First-principles data

| Crystal | Symmetry | System | measured | Theory | Result |
|---|---|---|---|---|---|
| Au5Sn2 | P4/mmm | - | - | WC | DOS near EF (about ±0.2 eV) 0.281 states/eV per atom |
| In2AuBi3 | Cm | - | - | HSE12s+SOC | DOS near EF (about ±0.2 eV) 0.432 states/eV per atom |
| TiRh7 | Fm-3m | +3% biaxial strain in the (001) plane, other dimensions held | - | HSE | softest optical mode frequency at q = 0 (negative if unstable) 103.1 1/cm |
| PdAl6Ge2 | P-62m | - | - | DFT-LDA | heat of formation -0.21 eV per atom |
| Sc6AlGaSi4 | C2/m | - | - | GGA-PBEsol | DOS near EF (about ±0.4 eV) 0.554 states/eV per atom |
| HfMoSi4C6 | Pmm2 | - | - | r²SCAN | calculated band gap 0.00 eV |
| TaNb2HfN4 | Pmm2 | on the lattice of TaNb2VN4 | - | r²SCAN | average nearest-neighbor distance 2.180 Å; average Hf-site bond length (6 nearest neighbors) 2.211 Å |
| AlB3P4 | Cm | +1.6% biaxial strain in the (010) plane | - | r²SCAN | strain energy Es 7.394 meV per atom; avg. in-plane stress (+ = tension) 5.390 GPa |
| Al4BiSb3 | I4mm | - | - | v2-sregTM | calculated band gap 0.00 eV |
| ruthenium disulphide (RuS2) | Pnnm | - | RuS2 (Pa-3): band gap 1.22 eV (single crystal, optical absorption) | GGA-PBEsol | calculated band gap 0.66 eV |
| MoAg2Cu | I4/mmm | - | - | r²SCAN | heat of formation 0.71 eV per atom |
| TaMoS3Te | P3m1 | - | - | r2SCAN+D3(BJ) | DOS near EF (about ±0.2 eV) 0.436 states/eV per atom |